DFT results

Sc8C3NS3 [R-3m], neutral S interstitial, 30-atom cell, from the pure elements
functional: SevenNet-0 (machine-learned potential)
energy of formation: -4.05 eV

Ta2Mn3Si [P63/mmc], (10-10) surface, 8.3 Å film
functional: PBEsol+DMFT
maximum PM-phase persistent d-shell moment: 3.069 μB
max. instantaneous d moment: 3.328 μB

rhombohedral cesium calcium iodide [R3̄c, No. 167]
functional: DFT-HSE06
calculated maximum gap around the Fermi energy: 4.894 eV
calculated gap between the highest occupied and lowest unoccupied levels: 4.894 eV

MgScMoO4 [Imma]
functional: rev-vdW-DF2
remark: doubtful: it includes the strain energy of another functional's geometry
formation energy from the elements: -2.74 eV atom⁻¹

orthorhombic Cs₂Ag₄BrCl₅ [Amm2, No. 38]
functional: DFT-PBEsol
CsAg₂Br₃–CsAg₂Cl₃ mixing energy (Cmcm endmembers as reference): -1.091 meV atom⁻¹

tetragonal La₂Au₃ZnGa₄ [P4̄m2, No. 115], point defect V(Au)⁰ (4-fold site), 30-atom simulation cell, with respect to the elemental phases
functional: DFT-HSE06
remark: doubtful: it includes the strain energy of another functional's geometry
energy of formation: 1.87 eV

ZrNbRu2 [Fm-3m], (110) surface, 6.7 Å film
functional: TASK
work function Φ: 4.02 eV

trigonal K₂AgVCl₆ (101̄0) surface [P3̄m1, No. 164], 17.8 Å thick film
functional: DFT-r2SCAN
maximum local spin moment: 1.834 μB

ZrSnS3Se [Pmn21], sheet, 5 layers
functional: HSE06+D3
calculated energy band gap: 0.71 eV

cubic CrMnRuSb [F4̄3m, No. 216], point defect V(Cr)⁰, 32-atom simulation cell, with respect to the elemental phases
functional: DFT-r2SCAN
energy of formation: -1.45 eV

monoclinic K₃TaNb₂O₉ [Pm, No. 6], point defect V(O)⁰ (site 7 of 9), 30-atom simulation cell
functional: r²SCAN+rVV10
remark: doubtful: the moment doesn't fit the electron count, so bands are partly filled on this k-mesh
net spin magnetization integrated over the cell: 1.375 μB
maximum local spin moment: 0.226 μB

monoclinic TiSn₃S₂Se₆ [Cm, No. 8]
functional: HSE06+D3
average volume per atom: 25.0 Å³ per atom

monoclinic tin(II) chloride [C2/m, No. 12]
functional: rVV10
calculated energy band gap: 1.99 eV
experiment: SnCl2 (Pnma): band gap = 3.9 eV (300 K, diffuse reflectance)

monoclinic Sn₄Se₃STe₄ [Cm, No. 8]
functional: DFT-r2SCAN
calculated energy band gap: 0.00 eV

tetragonal LaRhGa₅ [P4/mmm, No. 123], point defect Bᵢ⁰, 28-atom simulation cell, with respect to the elemental phases
functional: r²SCAN+SOC
remark: doubtful: it includes the strain energy of another functional's geometry
energy of formation: 0.66 eV

rhombohedral Sr₄Ag [R3̄m, No. 166], point defect Au(Ag), 1 of 7 replaced
functional: DFT-PBEsol
substitutional energy: -1.23 eV

monoclinic Pb₄O₂SBr₂ (010) surface [C2/m, No. 12], 8.1 Å thick film
functional: DFT-HSE06
specific surface energy: 0.28 J m⁻²

hexagonal TiNiSi (101̄0) surface [P6̄2m, No. 189], 10.5 Å thick film
functional: DFT-HSE06
calculated energy band gap: 0.00 eV

hexagonal Ca₃SeC₃ (112̄0) surface [P6̄m2, No. 187], 10.1 Å thick film
functional: TASK
conduction band minimum below the vacuum level: 1.22 eV

trigonal thallium(I) nitrite (101̄0) surface [P3₁21, No. 152], 15.9 Å thick film
functional: DFT-PBEsol
ionization potential: 5.25 eV

NbTa6W2 [Immm]
functional: MACE-MPA-0 (machine-learned potential)
average volume per atom: 17.7 Å³ per atom

cubic Laves phase TiCo₂, point defect Hf(Co), 1 of 16 replaced
functional: DFT-r2SCAN
substitutional energy: 0.94 eV

Zr3Pd2In [P4/mmm]
functional: DFT-PBEsol
average volume per atom: 19.0 Å³ per atom

rhombohedral SnSiGe₂ [R3m, No. 160]
functional: DFT-PBEsol
lattice constant a: 4.123 angstrom
c lattice constant: 40.51 angstrom